Computed values

BaCuRuAs2 (space group I-4m2), uniaxially strained by +2% along [001] by SevenNet-0 (machine-learned potential) => mean atomic volume 22 A^3/atom
zinc tin nitride (space group P-6m2) by rVV10 => mean atomic volume 16 A^3/atom
Ti2Co2NiSi4 (space group P3m1) by MACE-MPA-0 (machine-learned potential) => mean atomic volume 14 A^3/atom
AuAg2Sn (space group Fm-3m) by PET-MAD-S 1.6 (machine-learned potential) => mean atomic volume 19 A^3/atom
ZnTe (space group F-43m) by rev-vdW-DF2 => mean atomic volume 30 A^3/atom; vs experiment: volume 28.08 Å³/atom (diffraction)
AgIn (space group P4/mmm), +3.6% biaxial strain in the (001) plane by r2SCAN+D4 => mean atomic volume 21 A^3/atom
Fe4CoPd2Ni (space group R3m) by LDA => mean atomic volume 12 A^3/atom
HfZr2N3 (space group I4/mmm), uniaxially strained by -1.6% along [001] by SevenNet-0 (machine-learned potential) => mean atomic volume 12 A^3/atom
WMo (space group R-3m) by PBE => mean atomic volume 16 A^3/atom
Li3Cd (space group Fm-3m) by SCAN => mean atomic volume 18 A^3/atom
aluminum antimonide (space group F-43m), -1.5% biaxial strain parallel to (001) by r2SCAN => mean atomic volume 29 A^3/atom; vs experiment: unstrained AlSb (F-43m): volume 28.86 Å³/atom (diffraction)
TiMoN (space group I-4m2), -1.6% biaxial strain parallel to (001) by PBE => mean atomic volume 12 A^3/atom